First-principles data

[r²SCAN] NiMnP in P4/nmm: cell volume per atom = 12.5 Å³ per atom
[HSE06] GaZr₂(101̄0) surface in P6₃/mmc, film thickness 4.2 Å (remark: doubtful: it includes the strain energy of another functional's geometry): surface energy σ = 2.04 J m⁻²
[MACE-MPA-0 (machine-learned potential)] In₄MgCa₃(1 1 0) surface in P4/mmm, film thickness 10.5 Å (remark: doubtful: the cells may differ in a second way, such as a distortion that only some of them made, so their differences needn't come from the stated change): surface energy σ = 0.51 J m⁻²
[PBEsol+DMFT] GaCu₂Mn(1 1 0) surface in Fm3̄m, film thickness 8.3 Å: largest long-lived d-shell local moment in the paramagnetic state = 3.830 Bohr magnetons, largest instantaneous d-shell magnetic moment = 3.913 Bohr magnetons
[PBEsol] Hf2Nb2Zn in I4/mmm, (110) surface, 4.7 Å film: electronic density of states near the Fermi level (within about 0.2 eV) = 1.055 states/eV per atom
[HISS] Ni₅V(1 1 0) surface in C2/m, film thickness 9.4 Å (remark: doubtful: it includes the strain energy of another functional's geometry): surface energy σ = 2.65 J m⁻²
[SCAN+rVV10] Al₂Mo in Cmcm (remark: doubtful: it includes the strain energy of another functional's geometry): heat of formation = -0.33 eV atom⁻¹
[Stillinger-Weber (force field)] Hg₄Cd₂Se₅S in P1: K0 = 54 GPa
[r²SCAN] TiZr₂S₆, atomically thin sheet: electron affinity = 5.62 eV
[PBEsol] CdZn3S2Se2 in Cm, (010) surface, 7.9 Å film: theoretical direct band gap = 1.950 eV
[r²SCAN+SOC] CaPtPdGa2 in I-4m2: electronic density of states near the Fermi level (within about 0.4 eV) = 0.448 states/eV per atom
[HSE06] Pd₅Pt₂Fe₂(0 1 0) surface in C2/m, film thickness 5.7 Å (remark: doubtful: the cells may be in different spin or electronic states, so their differences needn't come from the stated change): net magnetization = 1.05 Bohr magnetons per atom
[PBEsol] BiCu₄Au₈ in C2/m, Cd at the Au position (14-fold site), 1/16 substitution: ΔE_sub = -0.40 eV
[HSE06] InCsBr₃(0 0 1) surface in P1̄, film thickness 8.7 Å: ionization energy = 6.26 eV
[PBEsol] CoNb₂Si₂ in Immm (remark: doubtful: it relaxed to a cell whose proportions differ from the given one's by over 8%): Debye temperature from elastic constants = 598.7 K
[r²SCAN] Ni₂MoSi₃ in R3m, Sb at the Si position (site 2 of 3), 1/12 substitution: electronic density of states near the Fermi level (within about 0.4 eV) = 0.479 states/eV per atom
[PBEsol] Mg6NiO8 in Fm-3m: me* = 0.97 m_0
[LDA] ScKSe₂(112̄0) surface in R3̄m, film thickness 5.9 Å: ionization energy = 4.53 eV
[r²SCAN] wurtzite HgSe in P63mc (remark: doubtful: two programs disagree under PBEsol): cell volume per atom = 29.7 Å³ per atom [experiment: HgSe (F-43m): volume = 28.15 Å³/atom (diffraction)]
[PBEsol] Pt₅Ge₂ in C2/c: Debye temperature from elastic constants = 236.2 K
[r²SCAN] W₂Ir₂PO₉ in P1, two solute atoms near each other (remark: doubtful: the cells may differ in a second way, such as a distortion that only some of them made, so their differences needn't come from the stated change): pair binding energy (negative = bound) = -1.036 eV
[PBEsol] PdGdSb(101̄0) surface in P6₃mc, film thickness 15.8 Å: mean nearest-neighbor separation = 2.771 Å, slab thickness between the outermost nuclei = 14.55 Å, shortest interatomic distance = 2.630 Å
[PBEsol] NiPt₅As in Pmmm, P at the As position, 1/4 substitution: ΔE_sub = -0.74 eV
[r²SCAN] TiGeO₄ in Pmc2₁, neutral Ti monovacancy, relative to the pure elements, supercell of 24 atoms: formation energy E_f = 13.97 eV
[PET-OMat-S (machine-learned potential)] GaNiFe₂ in P4/mmm: heat of formation = -0.17 eV atom⁻¹
[r²SCAN] Nb₂MgS₄(0 0 1) surface in Pnnm, film thickness 8.4 Å: surface energy σ = 1.59 J m⁻²
[TASK] VBaF₆(112̄0) surface in R3̄, film thickness 7.4 Å: largest local spin magnetic moment μ_spin = 1.032 Bohr magnetons
[r²SCAN] Ag₄Zn₄Pt in Cm: heat of formation = -0.12 eV atom⁻¹
[GAM] AuMgBa₂ in R3m, Zn at the Mg position, 1/7 substitution: ΔE_sub = -0.36 eV
[vdW-DF-cx] Zn₂Si₃O₈ in C2/m, N at the O position (site 1 of 4), 1/24 substitution (remark: doubtful: it includes the strain energy of another functional's geometry): ΔE_sub = 4.11 eV
[OFR2] NiLi₂O₂, thin (0001)-oriented layer, about 10 Å thick, with sodium in place of the outermost lithium: electronic density of states near the Fermi level (within about 0.2 eV) = 0.422 states/eV per atom, spin polarization near the Fermi level = 72.18 %, largest local spin magnetic moment μ_spin = 1.420 Bohr magnetons
[r²SCAN] palladium silicide(1 1 0) surface in Fm3̄m, film thickness 12.0 Å: surface energy σ = 1.20 J m⁻²